In the lab, Si3N4 (amorphous) shows an electron affinity of 2.1 eV.
Task: estimate the LDA result for the (0001) surface of β-trisilicon tetranitride (space group No. 176) (film thickness 7.3 Å).
Answer: electron affinity 4.23 eV

Task: estimate the LDA result for Al2 Co1 Ni1 (space group No. 123).
Answer: density of states within about 0.2 eV of the Fermi level 0.679 states/eV per atom, mean Fermi velocity 3.320 10⁵ m/s and largest spin moment on one atom 0.000 μB

Task: estimate the LDA result for 1T-titanium(IV) selenide.
Answer: density of states within about 0.4 eV of the Fermi level 0.327 states/eV per atom

When MoTe2 (1T' (monoclinic), P21/m) is measured, the work function is 4.5 eV (film, UPS).
Task: estimate the PBE+D3(BJ) result for a 2D sheet of molybdenum(IV) telluride (MoTe₂) (space group No. 11) (N = 3 layers).
Answer: work function 4.45 eV

Task: estimate the HSE03 result for the (010) surface of Ba3 Cd2 Sb4 (space group No. 12) (film thickness 9.9 Å).
Answer: electron affinity 3.33 eV

Q: What does LDA give for Ca1 Co2 O4 (space group No. 63)?
A: The density of states within about 0.4 eV of the Fermi level is 0.607 states/eV per atom.

Q: What does PBE give for the (0001) surface of A7 elemental antimony (film thickness 14.7 Å)?
A: The density of states within about 0.2 eV of the Fermi level is 0.104 states/eV per atom.

Task: estimate the PBE result for the (110) surface of ordered Hf₀.₅Ti₀.₅Si₂ (space group No. 22) (film thickness 8.5 Å).
Answer: work function 3.79 eV

Q: What does LDA give for In-site Ge in Ga1 In1 O3 (space group No. 161) (1 of 8 replaced)?
A: The substitution energy is 1.15 eV.

Measurements on P3N5 (amorphous) find an optical gap of 5.1 eV (film, approximate value).
Task: estimate the PBEsol result for the (100) surface of gamma-phosphorus(V) nitride (space group No. 44) (film thickness 5.2 Å).
Answer: calculated band gap 1.80 eV

Q: What does PBE give for Ag1 Cu1 In1 Pd1 (space group No. 156)?
A: The elastic Debye temperature is 223.3 K.

Task: estimate the PBE result for B1 C1 Zr2 (space group No. 166).
Answer: density of states within about 0.4 eV of the Fermi level 0.391 states/eV per atom

Task: estimate the LDA result for the (010) surface of Bi2Se3 (space group Pnma) (8.2 Å film).
Answer: ionization energy 5.44 eV

Q: What does PBEsol give for ZrV2C3 (space group Immm)?
A: The density of states within about 0.4 eV of the Fermi level is 0.482 states/eV per atom, the highest zone-centre vibration of the computed cell is 723.7 cm⁻¹, the Drude plasma energy (mean over directions) is 4.634 eV, the resistivity times mean free path, ρλ (mean over directions) is 10.43 10⁻¹⁶ Ω m² and the energy of mixing from ZrC and VC in the Fm-3m structure is 147.1 meV/atom.

Q: What does PBE give for the (11-20) surface of AlCu (space group P-6m2) (5.5 Å film) (remark: doubtful: it includes the strain energy of another functional's geometry)?
A: The surface energy is 1.14 J/m2.

Task: estimate the LDA result for the (110) surface of ordered Zr₀.₅Ti₀.₅N (space group No. 123) (film thickness 8.8 Å).
Answer: calculated band gap 0.00 eV

Q: What does revPBE+D3 give for Bi1 S1 Sb1 Te2 (space group No. 160)?
A: The hole mass (harmonic mean over directions) is 0.208 m_e.

Q: What does PBEsol give for Ge substituting for Al in GaAlPAs (space group R3m) (1 in 7)?
A: The substitution energy is 1.74 eV.

Task: estimate the PBEsol result for the (11-20) surface of La1 O6 Y3 (space group No. 156) (film thickness 7.4 Å).
Answer: electron affinity 1.41 eV

Task: estimate the PBE result for the (10-10) surface of NiAu (space group R-3m) (4.9 Å film).
Answer: net moment 0.36 μB/atom

Task: estimate the PBEsol result for a 2D sheet of ordered BiBr₁.₅Cl₁.₅ (remark: doubtful).
Answer: electron affinity 4.28 eV

Q: What does PBE+D3(BJ) give for a neutral Ga vacancy in In5GaAs5Sb (space group P3m1) (48-atom cell)?
A: The largest spin moment on one atom is 0.071 μB.

Measurements on Ta (bcc, Im-3m) find a mean surface energy of 2.9 J/m² (best value, extrapolated to 0 K).
Q: What does rVV10 give for the (001) surface of elemental tantalum (Ta) (space group No. 229) (film thickness 8.2 Å) (remark: doubtful: it includes the strain energy of another functional's geometry)?
A: The surface energy is 2.78 J/m2.

Q: What does LDA give for ordered In₀.₂Ga₀.₈P (space group No. 8)?
A: The calculated band gap is 1.27 eV.

Q: What does PBEsol give for the (11-20) surface of Pb1 S1 Se1 Sn1 (space group No. 160) (film thickness 6.3 Å)?
A: The mean distance to the nearest neighbour is 2.641 Å, the distance between the film's outermost nuclei is 4.122 Å and the shortest distance between two atoms is 2.423 Å.

Q: What does PBE give for Pb6 S5 Se1 (space group No. 12) (remark: doubtful: it includes the strain energy of another functional's geometry)?
A: The energy of formation is -0.61 eV/atom.

Q: What does SevenNet-0 (machine-learned potential) give for O-site F in rutile iridium(IV) oxide (1 of 16 replaced)?
A: The substitution energy is -0.35 eV.

Q: What does PET-OMat-S (machine-learned potential) give for La-site Ba in Ag1 La1 O2 (space group No. 166) (1 of 7 replaced)?
A: The substitution energy is 3.41 eV.

Q: What does PBE give for the (100) surface of Ge2 Mo1 Si2 Ti1 (space group No. 5) (film thickness 6.3 Å)?
A: The mean distance to the nearest neighbour is 2.559 Å, the distance between the film's outermost nuclei is 4.684 Å and the shortest distance between two atoms is 2.509 Å.

Task: estimate the r²SCAN result for the (010) surface of Hf1 Pt1 Si2 (space group No. 31) (film thickness 22.8 Å) (remark: doubtful: it includes the strain energy of another functional's geometry).
Answer: surface energy 1.87 J/m2

Task: estimate the rev-vdW-DF2 result for C2 Se3 Te1 Ti4 (space group No. 38).
Answer: volume 20.3 Å³/atom

Q: What does PBE give for the (100) surface of Sr2ZrTiO6 (space group I4/m) (11.4 Å film)?
A: The mean distance to the nearest neighbour is 2.061 Å, the distance between the film's outermost nuclei is 10.55 Å and the shortest distance between two atoms is 1.776 Å.